HISS run on Mg₂Ca₂Sr₂AsP₃ [Cm] finished: electron effective mass = 0.35 mₑ
SevenNet-l3i5 (machine-learned potential) run on Sc2InAlN4 [P3m1] (remark: without LO-TO splitting) finished: highest optical phonon frequency at Γ = 739 cm-1
SOGGA run on AgSrIBr₅ [P1] finished: volume per atom = 35.8 Å3/atom
rev-vdW-DF2 run on SAt [P1̄] finished: computed direct gap Eg,dir = 1.397 eV
PBEsol run on vacancy-ordered double perovskite SnRb₂Cl₆, -1% uniaxial strain along [001] finished: volume per atom = 28.6 Å3/atom; vs expt.: unstrained SnRb2Cl6 (Fm-3m): volume 28.94 Å³/atom (diffraction)
HSE12 run on Al₂Ga₃N₄P [R3m], -1% biaxial strain in the (10-10) plane finished: strain energy = 2.635 meV atom⁻¹, mean in-plane normal stress in the tension-positive convention = -3.601 GPa
PBEsol run on ZnCdMg₂Se₄ [Cm], +1.6% biaxial strain in the (001) plane, other dimensions held finished: strain energy = 4.519 meV atom⁻¹, mean in-plane normal stress in the tension-positive convention = 1.708 GPa
r2SCAN+D4 run on CaSrRbO₆I [R3] finished: maximum zone-centre vibrational frequency of the computational cell = 727.7 cm-1, mixing enthalpy with respect to R3̄ RbSr₂O₆I and R3̄ RbCa₂O₆I = 10.99 meV atom⁻¹
HSE06 run on φ-AgIn2 [I4/mcm], -3% biaxial strain in the (001) plane, other dimensions held finished: lowest zone-centre optic mode frequency (negative when imaginary) = 56.56 cm-1
HSE06 run on Ru₃NbTa [Cmcm] (remark: without LO-TO splitting) finished: highest optical phonon frequency at Γ = 292 cm-1
DD-r2SCANH run on ZrNaO₃ [C2/m] finished: computed electronic band gap = 6.29 eV
PBEsol run on Ga₃BN₂P₂ [P4̄m2] finished: lowest zone-centre optic mode frequency (negative when imaginary) = 114.4 cm-1
r2SCAN run on AlIn₅P₆ [P4̄m2] finished: electron effective mass = 0.11 mₑ
r2SCAN+D3(BJ) run on MgZn2Hg3Se4Te2 [Cm] finished: E_form = -0.56 eV per atom
r2SCAN run on PtPbSbO6 [P312] (remark: without LO-TO splitting) finished: highest optical phonon frequency at Γ = 617 cm-1
rVV10 run on HgTi₂I₃Br [Cm] (remark: doubtful: it includes the strain energy of another functional's geometry) finished: E_form = -0.88 eV per atom
HSE06 run on ZnRhIrTa [I4̄m2] finished: computed electronic band gap = 0.00 eV
TASK run on NaBrF4 [I-4] finished: electron effective mass = 4.05 mₑ
PBEsol run on MgCdSi2As4 [I-4], +2.4% uniaxial strain along [110] (remark: without LO-TO splitting) finished: highest optical phonon frequency at Γ = 386 cm-1
PBEsol run on NiSi [Pmmn], +1.12% shear strain between [001] and [010] finished: lowest zone-centre optic mode frequency (negative when imaginary) = 181.7 cm-1
r2SCAN+rVV10 run on SnCoBa₂ [R3m] finished: volume per atom = 40.9 Å3/atom
PET-OMat-S+D3(BJ) (machine-learned potential) run on In₅AlAs₃Bi₃ [P3m1], -2% uniaxial strain along [11-20] finished: strain energy = 1.952 meV atom⁻¹, uniaxial stress σ (positive in tension) = -0.951 GPa
GAM run on InCu₄Mn [F4̄3m] finished: E_form = -0.08 eV per atom
r2SCAN run on SnAg₂Co₃ [C2/m] finished: net magnetization = 0.97 μB per atom